Computed values

Pb3Hg3Zn2Se8 (space group Cmm2) by DFT-PBEsol -> volumetric mass density 6.789 g/cm3, average nearest-neighbor distance 2.590 Å, a 8.754 Å, unit-cell edge length b 8.782 Å, c 12.64 Å, mean distance d_avg of the 4 nearest atoms from the Pb site 2.917 Å
PbRuO3 (space group R3m) by DFT-PBE (remark: not the ground state) -> volumetric mass density 9.204 g/cm3, average nearest-neighbor distance 2.091 Å, a 5.654 Å, c 6.965 Å, mean distance d_avg of the 6 nearest atoms from the Ru site 2.007 Å
BiSbTe4 (space group C2/m) by DFT-r2SCAN -> volumetric mass density 7.045 g/cm3, average nearest-neighbor distance 3.100 Å, a 7.136 Å, unit-cell edge length b 4.599 Å, c 12.09 Å, conventional unit-cell parameter β 90.58 deg
zirconium carbide (space group P63/mmc) by DFT-PBE -> volumetric mass density 6.207 g/cm3, average nearest-neighbor distance 2.403 Å, a 3.303 Å, c 5.845 Å, mean distance d_avg of the 6 nearest atoms from the Zr site 2.403 Å [observed: ZrC (cubic, Fm-3m): density = 6.73 g/cm³ (293 K)]
ZrSi5C6 (space group P3m1) by DFT-PBEsol -> volumetric mass density 3.735 g/cm3, average nearest-neighbor distance 1.911 Å, a 3.150 Å, c 15.71 Å, mean distance d_avg of the 4 nearest atoms from the Zr site 2.114 Å
RbB3C5 (space group Amm2) by DFT-PBEsol -> volumetric mass density 2.209 g/cm3, average nearest-neighbor distance 1.644 Å, a 5.713 Å, unit-cell edge length b 4.910 Å, c 9.535 Å, mean distance d_avg of the 12 nearest atoms from the Rb site 3.237 Å
cadmium sulfide (space group R3m) by DFT-PBE -> volumetric mass density 4.588 g/cm3, average nearest-neighbor distance 2.570 Å, a 4.199 Å, c 82.19 Å, mean distance d_avg of the 4 nearest atoms from the Cd site 2.570 Å [observed: CdS (wurtzite, zincblende): density = 4.82 g/cm³ (300 K)]
Al3InP4 (space group P-43m), -0.5% uniaxial deformation along [001] by DFT-PBEsol -> volumetric mass density 3.078 g/cm3, average nearest-neighbor distance 2.395 Å, shortest Al nearest-neighbour distance 2.378 Å, distance from Al to its farthest first-shell neighbor 2.379 Å, average strain perpendicular to the loading direction 0.175 %
Hf6TaB7 (space group C2/m) by DFT-PBE -> volumetric mass density 11.41 g/cm3, average nearest-neighbor distance 2.374 Å, a 11.24 Å, unit-cell edge length b 3.390 Å, c 10.18 Å, conventional unit-cell parameter β 95.61 deg
Ta2SbAsS10 (space group Pm), at 10 GPa by DFT-PBE -> volumetric mass density 5.631 g/cm3
iron (space group Fm-3m) by DFT-PBEsol (remark: doubtful) -> volumetric mass density 9.416 g/cm3, average nearest-neighbor distance 2.406 Å, a 3.403 Å, mean distance d_avg of the 12 nearest atoms from the Fe site 2.406 Å [observed: Fe (Fm-3m): a = 3.577 Å (nanostructure); Fe (α, Im-3m): density = 7.87 g/cm³]
InAl3O6 (space group Pm) by DFT-PBE -> volumetric mass density 4.355 g/cm3, average nearest-neighbor distance 1.847 Å, a 5.637 Å, unit-cell edge length b 3.018 Å, c 6.720 Å, conventional unit-cell parameter β 103.3 deg
In3NPAs (space group P3m1) by DFT-PBEsol -> volumetric mass density 5.651 g/cm3, average nearest-neighbor distance 2.368 Å, a 3.981 Å, c 9.942 Å, average first-shell bond length around the In site 2.429 Å
Re2SSe2Te (space group P3m1) by rVV10 -> volumetric mass density 8.874 g/cm3, average nearest-neighbor distance 2.545 Å, a 3.382 Å, c 13.04 Å, average first-shell bond length around the Re site 2.502 Å
TaSi2C3 (space group Imm2) by DFT-PBE -> volumetric mass density 6.437 g/cm3, average nearest-neighbor distance 1.940 Å, a 3.158 Å, unit-cell edge length b 9.752 Å, c 4.576 Å, mean distance d_avg of the 4 nearest atoms from the Ta site 2.109 Å
In2HfTiSi2 (space group P-3m1) by DFT-PBE -> volumetric mass density 7.630 g/cm3, average nearest-neighbor distance 2.780 Å, a 4.771 Å, c 5.654 Å, mean distance d_avg of the 14 nearest atoms from the Ti site 3.048 Å
InAl2P3 (space group P3m1) by DFT-PBEsol -> volumetric mass density 3.288 g/cm3, average nearest-neighbor distance 2.391 Å, a 3.963 Å, c 9.717 Å, mean distance d_avg of the 4 nearest atoms from the P site 2.429 Å
Pb2Ge2Se2TeS (space group Pm) by rVV10 -> volumetric mass density 6.355 g/cm3, average nearest-neighbor distance 2.744 Å, a 4.717 Å, unit-cell edge length b 4.193 Å, c 11.59 Å, conventional unit-cell parameter β 90.26 deg
ScIn3Ga2N6 (space group Cm) by DFT-PBEsol -> volumetric mass density 6.128 g/cm3, average nearest-neighbor distance 2.020 Å, a 12.51 Å, unit-cell edge length b 3.400 Å, c 8.093 Å, conventional unit-cell parameter β 105.2 deg
InAlP2 (space group P-6m2) by DFT-PBEsol -> volumetric mass density 3.827 g/cm3, average nearest-neighbor distance 2.457 Å, a 4.256 Å, c 5.636 Å, average first-shell bond length around the P site 2.864 Å
MoPbS4 (space group Cmmm) by DFT-r2SCAN -> volumetric mass density 5.115 g/cm3, average nearest-neighbor distance 2.434 Å, a 8.433 Å, unit-cell edge length b 8.496 Å, c 3.909 Å, mean distance d_avg of the 6 nearest atoms from the Pb site 2.745 Å
white tin (tin) by DFT-r2SCAN -> volumetric mass density 7.145 g/cm3, average nearest-neighbor distance 3.045 Å, a 5.876 Å, c 3.196 Å, closest interatomic contact involving tin 3.045 Å [observed: density = 7.31 g/cm³ (β (white), 293 K), a = 5.832, c = 3.182 Å (tetragonal, powder, 298 K, X-ray diffraction)]
tin dioxide (space group Fd-3m) by DFT-PBE -> volumetric mass density 2.837 g/cm3, average nearest-neighbor distance 1.927 Å, a 8.903 Å, mean distance d_avg of the 4 nearest atoms from the Sn site 1.927 Å [observed: SnO2 (cassiterite, P42/mnm): density = 6.99 g/cm³ (gem-quality mineral)]
SrSnP (space group P-6m2) by DFT-PBE -> volumetric mass density 4.611 g/cm3, average nearest-neighbor distance 2.999 Å, a 4.755 Å, c 4.364 Å, mean distance d_avg of the 3 nearest atoms from the Sn site 2.746 Å